According to r2SCAN, rutile-type RuO₂ (uniaxial [110] strain of +0.75%) has a cell volume per atom of 10.4 A^3/atom. When unstrained RuO2 (P42/mnm) is measured, the volume is 10.46 Å³/atom (diffraction).